Computed values

Rh$_2$PdAl$_3$ (#123) | optB88-vdW | atomic volume 14 Å^3/atom
Ba$_2$MgH$_6$ (#164) | DFT-PBEsol | atomic volume 13 Å^3/atom
AgMnInS$_3$ (#1), +2% biaxial strain parallel to (001) | SevenNet-l3i5 (machine-learned potential) | atomic volume 24 Å^3/atom
LiRh$_2$Si (#225) | DFT-HSE06 | atomic volume 12 Å^3/atom
SnTe$_3$ (#123) | PET-OMat-S (machine-learned potential) | atomic volume 33 Å^3/atom
Ag$_4$SnSb (#123) | DFT-r2SCAN | atomic volume 20 Å^3/atom
ScTe (P63/mmc), +1.6% biaxial strain in the (0001) plane | WC | atomic volume 25 Å^3/atom [lab value: unstrained ScTe (P63/mmc): volume = 24.71 Å³/atom (293 K, diffraction)]
V3Mo3Sn2 (R32) | DFT-PBEsol | atomic volume 15 Å^3/atom
Al$_3$As$_2$Sb (#44), +1.5% biaxial strain parallel to (010) | DFT-PBEsol | atomic volume 25 Å^3/atom
Pt3Al (Pm-3m) | HISS+SOC | atomic volume 14 Å^3/atom
AgSr$_2$LaSe$_4$ (#10) | DFT (LDA) | atomic volume 27 Å^3/atom
ScSbSe (#129) | DFT-HSE06 | atomic volume 24 Å^3/atom